GLLB-SC run on zinc-blende gallium mononitride [F-43m, no. 216] finished: computed band gap = 3.0 eV; vs experimental value: band gap 3.23 eV (zincblende, 298 K)
PBE run on Hf2ZrSe5Te, sheet finished: computed band gap = 0.2 eV
HSE06@PBE run on (010) Cd2ZnSSe2 surface [Cm, no. 8], 8.4 Å thin film finished: computed band gap = 2.4 eV
HSE06@PBE run on SnBiSbTe4 [C2/m, no. 12] (remark: doubtful: the step to a band edge, which was taken from another method's bands, may not hold here) finished: computed band gap = 0.4 eV
PBE run on GeSiO4 [C2221], (110) surface, 10.0 Å film finished: computed band gap = 3.6 eV
PBE run on SnGeSe2 [Pmc2_1, no. 26], 2D sheet, 1L finished: computed band gap = 1.1 eV
PBE run on PdNi2 [I4/mmm, no. 139] finished: computed band gap = 0.0 eV
LDA run on Sn2S3Se [Cm, no. 8], 2D sheet, 2 monolayers finished: computed band gap = 1.0 eV
HSE06@PBE run on Al6P5As [Pmm2, no. 25] finished: computed band gap = 2.1 eV
r²SCAN+SOC run on (0001) Li2AuP surface [P6_3/mmc, no. 194], 7.8 Å thin film finished: computed band gap = 0.0 eV
PBE0@PBE run on orthorhombic GeS [Pnma] finished: computed band gap = 2.3 eV; vs experimental value: band gap 1.8 eV (orthorhombic)
r²SCAN+rVV10 run on (110) rock-salt lead monosulfide surface, 14.6 Å thin film finished: computed band gap = 0.3 eV; vs experimental value: bulk PbS (Fm-3m): band gap 0.41 eV (powder, diffuse reflectance)
MS2 run on Ga4TeSeS2, 2D sheet finished: computed band gap = 1.7 eV
HSE06@PBE run on SnPtS2Se2 [C2/m, no. 12], 2D sheet, 2 monolayers finished: computed band gap = 1.2 eV
HSE06@PBE run on GeC2Si3N8 [Pm, no. 6] finished: computed band gap = 3.3 eV
LDA run on (11-20) wurtzite cadmium monosulfide surface [P6_3mc, no. 186], 6.3 Å thin film finished: computed band gap = 2.2 eV; vs experimental value: bulk CdS (wurtzite, P63mc): band gap 2.42 eV (at Γ)